monoclinic Ga2AlN3 [Cm, No. 8], neutral Cu at an interstitial site, 36-atom supercell
functional: r2SCAN meta-GGA
largest host-atom relaxation distance: 0.164 Å

monoclinic HfTi7Si8 [Pm, No. 6]
functional: r2SCAN meta-GGA
formation energy: -0.8 eV atom⁻¹

rhombohedral Ga2TeSe [R3m, No. 160], substitutional Bi on the Te site, with 25% bismuth and -1.2% equibiaxial strain parallel to (0001) in the ordered crystal's frame
functional: rev-vdW-DF2
a-axis length: 3.913 Å
lattice parameter c: 25.16 Å
average of the 3 shortest interatomic distances from the doping site: 2.751 Å
relative change in volume per atom: 1.435 %

InGaAlN3 [P21], (100) surface, 9.8 Å film
functional: r2SCAN+D3(BJ)
E_vac − E_VBM: 5.6 eV

(100)-oriented tetragonal SrNi2Ge2 surface [I4/mmm, No. 139], 8.4 Å thin film
functional: DFT (PBEsol)
remark: doubtful: it includes the strain energy of another functional's geometry
surface energy γ: 1.2 J/m2

Ga2Se3, (010) slab, ca. 12 Å thick, outermost selenium exchanged for tellurium
functional: DFT (PBEsol)
average nearest-neighbor distance: 2.401 Å
geometric thickness (center to center of the outermost atoms): 10.69 Å
first-neighbor distance from a substitutional site to the film's host atoms: 2.510 Å

tetragonal PtAl2 [I4/mcm, No. 140]
functional: PET-MAD-S 1.6 (machine-learned potential)
formation energy: -0.8 eV atom⁻¹
observed: PtAl2 (Fm-3m): formation enthalpy -252 kJ/mol (quoted from the de Boer and Pretorius compilations)

rock-salt TiC [Fm-3m]
functional: BLYP
formation energy: -1.0 eV atom⁻¹
observed: formation enthalpy -184.5 kJ/mol, or -0.9561 eV/atom (298 K)